1. hexagonal ordered Pd2Ge0.5Si0.5 (No. 174), -1% biaxial strain in the (0001) plane: PET-OMAD-S (machine-learned potential) volume 14 Å³ per atom
2. monoclinic ordered Sn0.75Ge0.25O2 (No. 12), +1.5% biaxial strain in the (001) plane: rigid-ion Morse (force field) volume 11 Å³ per atom
3. RbAlF4 (P4/mmm): r2SCAN meta-GGA volume 14 Å³ per atom; vs observed: volume = 14.07 Å³/atom (diffraction)
4. monoclinic Ge3PbSn4 (No. 6): DFT (PBEsol) volume 31 Å³ per atom
5. AgCrSeTe (R3m), at 4 GPa: DFT (PBEsol) volume 22 Å³ per atom
6. tetragonal BiLiO2 (No. 141): MS2 volume 13 Å³ per atom; vs observed: BiLiO2 (Ibam): volume = 14.51 Å³/atom (diffraction)
7. In3GaAs4 (Pm): DFT-LDA volume 26 Å³ per atom
8. monoclinic GeNiPt3Si3 (No. 6), at 7.5 GPa: PET-OMat-S (machine-learned potential) volume 14 Å³ per atom
9. 3R-MoSe2 (No. 160), -1.5% biaxial strain in the (0001) plane: PBE+D3(BJ) volume 19 Å³ per atom
10. trigonal ordered GaSe0.75S0.25 (No. 156), -4.5% biaxial strain in the (0001) plane: PET-OMAD-S+D3(BJ) (machine-learned potential) volume 21 Å³ per atom
11. rhombohedral ordered MgSe0.5Te0.5 (No. 160): DFT-LDA volume 29 Å³ per atom
12. MoWS2Te2 (P-6m2): optB88-vdW volume 22 Å³ per atom
13. Li2Co12P7 (P-6): DFT (PBE) volume 11 Å³ per atom
14. rock-salt AlAs: r2SCAN meta-GGA volume 18 Å³ per atom; vs observed: AlAs (F-43m): volume = 22.67 Å³/atom (diffraction)
15. monoclinic Ni3Sb2Sn2 (No. 12): DFT-LDA volume 17 Å³ per atom
16. monoclinic ordered Si0.5Ge0.25Sn0.25 (No. 8): DFT-LDA volume 23 Å³ per atom
17. monoclinic MoNbW2 (No. 12), C2/m order with 44% unlike pairs: DFT (PBE) volume 16 Å³ per atom
18. cubic W (No. 229): r²SCAN+rVV10 volume 16 Å³ per atom; vs observed: volume = 15.85 Å³/atom (298 K, diffraction)
19. orthorhombic AlAsIn2Sb2 (No. 22), +1.5% biaxial strain in the (001) plane: PET-OMat-S (machine-learned potential) volume 26 Å³ per atom
20. Ga3AlN2As2 (P3m1), at 2.5 GPa: PET-MAD-S 1.6 (machine-learned potential) volume 16 Å³ per atom
21. trigonal ordered Ga0.5Al0.5N (No. 156), +1% biaxial strain in the (0001) plane: PET-OMat-S (machine-learned potential) volume 11 Å³ per atom
22. wurtzite CdSe (No. 186): r2SCAN meta-GGA volume 29 Å³ per atom; vs observed: volume = 28.05 Å³/atom (diffraction)
23. HfTiB4 (P6/mmm), +2.4% uniaxial strain along [0001]: LAK volume 10 Å³ per atom
24. tetragonal CK (No. 142): PET-OMat-S (machine-learned potential) volume 27 Å³ per atom; vs observed: volume = 26.00 Å³/atom (diffraction)
25. rhombohedral Cl6LuSc (No. 146): PBE+D3(BJ) volume 27 Å³ per atom
26. KScCd2F8 (Cm), -0.75% uniaxial strain along [010]: MACE-MPA-0 (machine-learned potential) volume 19 Å³ per atom
27. NaBiNH (R3m): rev-vdW-DF2 volume 16 Å³ per atom
28. rhombohedral KO2Sc (No. 166): DFT (PBE) volume 14 Å³ per atom
29. Ti2V3MoN6 (P3m1), at 10 GPa: MACE-MPA-0 (machine-learned potential) volume 9 Å³ per atom
30. InGaAsBi (Pmm2): DFT (PBE) volume 31 Å³ per atom
31. rhombohedral GaP6Sb (No. 160): PET-OMAD-S (machine-learned potential) volume 19 Å³ per atom
32. monoclinic ordered Ta1.5Nb0.5O5 (No. 6), +1% uniaxial strain along [010]: DFT (PBE) volume 14 Å³ per atom